Computed values

crystal  symmetry  system  functional  remark  result  measured
GaS (gallium(II) sulfide)  R-3m  isolated sheet, thickness 1 layer  PBE+D3  -  ionization energy 6.27 eV  GaS (P63/mmc): ionisation energy 6.5 eV (ultraviolet photoemission in ultrahigh vacuum)
ordered Hf0.6Zr0.4N  C2/m  Sc substituting for Zr (Sc_Zr), 1 in every 6 substituted  DFT (r2SCAN)  -  density of states within about 0.4 eV of the Fermi level 0.293 states/eV per atom  -
MoSSe  Cm  -  rev-vdW-DF2  -  hole mass (harmonic mean over directions) 0.896 m_e  -
BaLiB3S6  Cc  -  DFT (r2SCAN)  doubtful: it includes the strain energy of another functional's geometry  formation energy -1.09 eV/atom  -